Calculated properties

Mg2PtO4 (space group Imma), temperature: 300 by Boltzmann equation in r²SCAN -> mean lattice thermal conductivity at 300 K by the Boltzmann equation in r2SCAN 43.33 W/(m K)
CaMg2Sb2 (space group P-3m1), temperature: 300, grain: 50 by Boltzmann equation in r²SCAN -> mean lattice thermal conductivity at 300 K by the Boltzmann equation in r2SCAN 5.30 W/(m K), lattice thermal conductivity in its worst direction at 300 K by the Boltzmann equation in r2SCAN 4.80 W/(m K), ratio of the best direction's lattice thermal conductivity to the worst's at 300 K by the Boltzmann equation in r2SCAN 1.16, mean width of the phonons, as a share of their frequency, at 300 K by the Boltzmann equation in r2SCAN 1.4 %, share of the lattice thermal conductivity that is tunnelling between modes at 300 K by the Boltzmann equation in r2SCAN 1 %, lattice thermal conductivity in r2SCAN at 300 K in grains of 50 nm 2.7 W/(m K) [observed: thermal conductivity 4.55 W/(m K) (polycrystal, 295 K, laser flash)]
Rb2Al2O(BO3)2 (space group P312), temperature: 300 by Boltzmann equation in r²SCAN -> mean lattice thermal conductivity at 300 K by the Boltzmann equation in r2SCAN 0.99 W/(m K), lattice thermal conductivity in its worst direction at 300 K by the Boltzmann equation in r2SCAN 0.72 W/(m K), ratio of the best direction's lattice thermal conductivity to the worst's at 300 K by the Boltzmann equation in r2SCAN 1.56, mean width of the phonons, as a share of their frequency, in r2SCAN at 300 K 6.8 %, share of the lattice thermal conductivity that is tunnelling between modes in r2SCAN at 300 K 58 %
PdPt2S6 (space group P-3m1), temperature: 300 by Boltzmann equation in r²SCAN+rVV10 -> mean lattice thermal conductivity at 300 K by the Boltzmann equation in r2SCAN 86.82 W/(m K)
delafossite CuCoO2 (space group R-3m), temperature: 300, grain: 20 by Boltzmann equation in r²SCAN -> mean lattice thermal conductivity at 300 K by the Boltzmann equation in r2SCAN 109.56 W/(m K), lattice thermal conductivity in r2SCAN at 300 K in grains of 20 nm 18.4 W/(m K)
ZnGa3TiN5 (space group C2221), temperature: 300 by Boltzmann equation in r²SCAN -> mean lattice thermal conductivity at 300 K by the Boltzmann equation in r2SCAN 57.09 W/(m K), lattice thermal conductivity in r2SCAN at 300 K in the worst direction 48.20 W/(m K), ratio of the best direction's lattice thermal conductivity to the worst's at 300 K by the Boltzmann equation in r2SCAN 1.30, mean width of the phonons, as a share of their frequency, at 300 K by the Boltzmann equation in r2SCAN 0.5 %
marcasite-type OsP2 by Boltzmann equation in r²SCAN -> mean lattice thermal conductivity at 300 K by the Boltzmann equation in r2SCAN 39.10 W/(m K)
LiCu2VS4 (space group P-42m), temperature: 300 by Boltzmann equation in r²SCAN -> mean lattice thermal conductivity at 300 K by the Boltzmann equation in r2SCAN 5.77 W/(m K), lattice thermal conductivity in r2SCAN at 300 K in the worst direction 1.98 W/(m K), ratio of the lattice thermal conductivity in r2SCAN at 300 K in the best direction to that in the worst 3.9, mean width of the phonons, as a share of their frequency, in r2SCAN at 300 K 2.4 %, share of the lattice thermal conductivity that is tunnelling between modes at 300 K by the Boltzmann equation in r2SCAN 3 %
NdCdOBr3 (space group R-3m), temperature: 300 by Boltzmann equation in r²SCAN+rVV10 -> mean lattice thermal conductivity at 300 K by the Boltzmann equation in r2SCAN 3.60 W/(m K), mean width of the phonons, as a share of their frequency, in r2SCAN with dispersion forces at 300 K 2.8 %, share of the lattice thermal conductivity that is tunnelling between modes at 300 K by the Boltzmann equation in r2SCAN 3 %
Sr3Si2As4 (space group C2/c) by Boltzmann equation in r²SCAN+rVV10 -> mean lattice thermal conductivity at 300 K by the Boltzmann equation in r2SCAN 3.64 W/(m K), lattice thermal conductivity in its worst direction at 300 K by the Boltzmann equation in r2SCAN 3.08 W/(m K), share of the lattice thermal conductivity that is tunnelling between modes at 300 K by the Boltzmann equation in r2SCAN 6 %, mean width of the phonons, as a share of their frequency, at 300 K by the Boltzmann equation in r2SCAN 1.0 %, ratio of the best direction's lattice thermal conductivity to the worst's at 300 K by the Boltzmann equation in r2SCAN 1.42, lattice thermal conductivity in r2SCAN with dispersion forces at 300 K in grains of 50 nm 2.1 W/(m K)
HfSeS (space group P3m1), temperature: 300 by Boltzmann equation in r²SCAN+D4 -> mean lattice thermal conductivity at 300 K by the Boltzmann equation in r2SCAN 10.21 W/(m K)
NaReN2 (space group P63/mmc), temperature: 300 by Boltzmann equation in r²SCAN -> mean lattice thermal conductivity at 300 K by the Boltzmann equation in r2SCAN 70.89 W/(m K), share of the lattice thermal conductivity that is tunnelling between modes at 300 K by the Boltzmann equation in r2SCAN 0.0 %